Formula & Space group & Case & Theory & Remark & Result & observed \\
\hline
Sc2Nb3Si3 & Amm2 & - & r2SCAN meta-GGA & - & computed Eg 0.00 eV & - \\
SrZn2Ge2(114) & I4/mmm & - & r2SCAN meta-GGA & - & specific surface energy 0.71 J/m2 & - \\
ScTaOs2 & Fm-3m & (331) surface & r2SCAN meta-GGA & - & E_vac − EF 4.12 eV & - \\
YSbSe3 & P21/m & - & r2SCAN+rVV10 & - & computed Eg 1.06 eV & - \\
Ca3Al2O6 & I4/mmm & - & r2SCANh & - & computed Eg 4.08 eV & - \\
CaWO4 & I41/a & - & Boltzmann equation in r2SCAN & - & coherence fraction κC/(κP + κC) at 300 K from r2SCAN BTE calculations 12.76 %; maximum-to-minimum directional phonon thermal conductivity ratio at 300 K from the r²SCAN functional 1.11; minimum over directions of the r2SCAN lattice thermal conductivity (LTC) at 300 K 2.64 W/(m·K); mean relative phonon linewidth at 300 K (r2SCAN) 2.7 %; isotropic average of the lattice thermal conductivity tensor at 300 K (Boltzmann transport, r2SCAN meta-GGA) 2.83 W/(m·K) & thermal conductivity 4.6 W/(m K) (single crystal) \\
Bi2GeS4 & R-3m & - & r2SCAN with the gap of HSE06, with independent particles & - & film extinction coefficient at 193 nm 1.93; 193 nm refractive index (RI) of the film 0.98 & - \\
YSc4Se6 & Cmcm & - & r2SCAN, with independent particles & - & film extinction coefficient at 193 nm 1.92; 193 nm refractive index (RI) of the film 1.94; layer thickness d (OD = 3, λ = 193 nm) 55 nm & - \\
GdScO3 & P63cm & temperature: 300, grain: 20 & Boltzmann equation in PBEsol & without scattering by spins & directionally averaged lattice thermal conductivity κl at 300 K from the phonon BTE with PBEsol force constants 10.38 W/(m·K); smallest principal value of the PBEsol BTE lattice thermal conductivity tensor at 300 K 9.50 W/(m·K); lattice thermal conductivity anisotropy κ_max/κ_min at 300 K (PBEsol, BTE) 1.14; directionally averaged κL at 300 K for 20 nm grains from the PBEsol phonon BTE 3.50 W/(m·K) & GdScO3 (Pnma): thermal conductivity 3.5 W/(m K) (350 K, 3-omega) \\
MgHg2Se3 & Imm2 & temperature: 300, grain: 20, mass of: Hg, mass: 112.4 & Boltzmann equation in r2SCAN, with Hg's mass set to 112.4 & - & mean fractional linewidth ⟨Γ/ω⟩ at T = 300 K from the phonon BTE (r2SCAN, one element assigned a different mass) 8.66 % & - \\
CsAsCl4 & Pbcm & - & HSE06 hybrid DFT & - & computed Eg 4.17 eV & - \\
BaCuSeF & P4/nmm & - & HSE06 hybrid DFT & - & computed Eg 2.61 eV & band gap 3.0 eV (298 K, bulk sample, undoped) \\